Computed values

Q: What does r²SCAN0 give for Ga₃AlAs₄ (gallium aluminum arsenide) (No. 156)?
A: The calculated minimum direct band gap is 2.397 eV.
As measured, Ga0.75Al0.25As (alloy, F-43m) has a band gap of 1.81 eV (film, 300 K, direct, reflectivity).

Q: What does PBEsol give for Li₃LaAs₂ (lithium lanthanum arsenide) (No. 164)?
A: The calculated minimum direct band gap is 0.782 eV.

Q: What does evGW0@r²SCAN give for Be₂SnSiAs₄ (No. 82) (biaxial ε∥ = -0.8%, (110) plane)?
A: The calculated minimum direct band gap is 1.562 eV.

Task: estimate the vdW-DF-C09 result for ZnAl2SeTe3 (P1) (-2.25% uniaxial strain along [001], other dimensions held).
Answer: calculated minimum direct band gap 1.748 eV

Task: estimate the HSE12s result for Sn₂PbSiO₈ (No. 12) (in the Sn₂GeSiO₈ lattice).
Answer: calculated minimum direct band gap 3.510 eV

Task: estimate the DD-PBE0 result for ScZnAsO (No. 129).
Answer: calculated minimum direct band gap 1.524 eV

Q: What does HSE06 give for AsVO₄ (No. 141)?
A: The calculated minimum direct band gap is 2.436 eV.

Q: What does mBEEF give for SrZnCdF6 (P312) (+2% biaxial strain in the (0001) plane)?
A: The calculated minimum direct band gap is 5.114 eV.

Q: What does PBE0 give for PdAg2F6 (P-31m)?
A: The calculated minimum direct band gap is 3.027 eV.

Task: estimate the DD-r²SCANH result for BaAuO₄ (barium gold oxide) (No. 2).
Answer: calculated minimum direct band gap 2.820 eV

Task: estimate the GW (G0W0 from HSE06) result for chalcopyrite CuBS₂ (biaxial ε∥ = +1%, (110) plane).
Answer: calculated minimum direct band gap 2.849 eV
In the lab, CuBS2 (I-42d) shows an optical gap of 3.61 eV (at an unstated temperature, by diffuse reflectance, on a powder).

Task: estimate the HSE06 result for Sr₂Ag₂AsPO₈ (No. 38) (-2% [010] uniaxial strain).
Answer: calculated minimum direct band gap 4.108 eV

Q: What does HSE06 give for InScB2As4 (I-42m)?
A: The calculated minimum direct band gap is 0.651 eV.

Task: estimate the B1WC result for Cs2KCo3Se6 (C2/m) (-2.4% biaxial strain in the (100) plane).
Answer: calculated minimum direct band gap 1.720 eV

Task: estimate the optB86b-vdW result for HfSn₂S₆ (hafnium tin sulfide) (No. 148) (under an applied pressure of 2 GPa).
Answer: calculated minimum direct band gap 0.829 eV

Task: estimate the LDA result for Cd3SSe2 (Imm2).
Answer: calculated minimum direct band gap 0.402 eV

Q: What does MVS give for LuInN₂ (lutetium indium nitride) (No. 141)?
A: The calculated minimum direct band gap is 1.951 eV.

Q: What does N12-SX give for Cd2SSe (I41/amd) (at 2 GPa)?
A: The calculated minimum direct band gap is 1.501 eV.

Task: estimate the HSE06 result for LaTaO4 (Cmc21) (-3% biaxial strain in the (100) plane).
Answer: calculated minimum direct band gap 4.733 eV, strain energy 18.07 meV per atom and average in-plane stress (σxx + σyy)/2 (tensile > 0) -7.298 GPa

Task: estimate the HSE06 result for InGaPAs (No. 6).
Answer: calculated minimum direct band gap 1.118 eV

Q: What does DD-PBE0 give for InGa₂P₂Sb (No. 44) (-2.25% [010] uniaxial strain)?
A: The calculated minimum direct band gap is 0.620 eV.

Q: What does r²SCANh give for Sr₂GeO₄ (No. 11) (under an applied pressure of 2 GPa)?
A: The calculated minimum direct band gap is 5.386 eV.

Task: estimate the GLLB-SC result for Cu₂HgSiSeS₂Te (No. 8) (-0.5% [100] uniaxial strain).
Answer: calculated minimum direct band gap 1.129 eV

Task: estimate the DD-RSH-CAM result for SrCa₂Se₃ (strontium calcium selenide) (No. 164) (in the SrCa₂S₃ lattice).
Answer: calculated minimum direct band gap 4.081 eV